Computed values

BaAlSnH [P3m1] by PBEsol -> calculated min. direct gap 1.179 eV
ScGa2AlN4 [P2/m] by PBEsol -> calculated min. direct gap 2.061 eV
Bi1 Br1 Se1 [#11], under +2.25% shear between [010] and [100] by B3LYP -> calculated min. direct gap 2.674 eV [experiment: Bi1 Br1 Se1 (Pnma): smallest direct gap 1.54 eV (film, room-temperature photoluminescence peak)]
Al2TeSe4 [I4/m] by LDA (remark: doubtful: the k-points may have missed a band edge, or a crossing of bands) -> calculated min. direct gap 1.681 eV
delafossite AgInO2, -2% axial strain in the [11-20] direction by HSE06 -> calculated min. direct gap 2.509 eV, total energy per atom referenced to zero strain 2.786 meV/atom, stress along the uniaxial loading direction (positive for tension) -3.047 GPa [experiment: unstrained AgInO2 (3-layer polytype, R-3m): smallest direct gap 3.0 eV (powder, diffuse reflectance)]
ordered AlP0.6As0.4 [#160], (0001) in-plane biaxial strain of -2.4% by HSE06 -> calculated min. direct gap 3.001 eV
Al1 B2 N2 P1 [#119], 20 GPa by HSE06 -> calculated min. direct gap 2.157 eV
Cu2 S3 Ti1 [#12], keeping the Cu2HfS3 lattice by optB88-vdW -> calculated min. direct gap 0.562 eV
Ga6 In1 P7 [#119] by GW (G₀W₀@r2SCAN) -> calculated min. direct gap 1.988 eV
Cd7 S4 Se2 Te1 [#8] by r2SCAN+SOC -> calculated min. direct gap 0.755 eV
Ba3AsBr3 [Pm-3m], on the lattice of Sr3AsBr3 by DD-r2SCANH -> calculated min. direct gap 1.595 eV
BeAl2Te3Se [P1], -1.5% uniaxial strain along [100] by HSE06 -> calculated min. direct gap 2.433 eV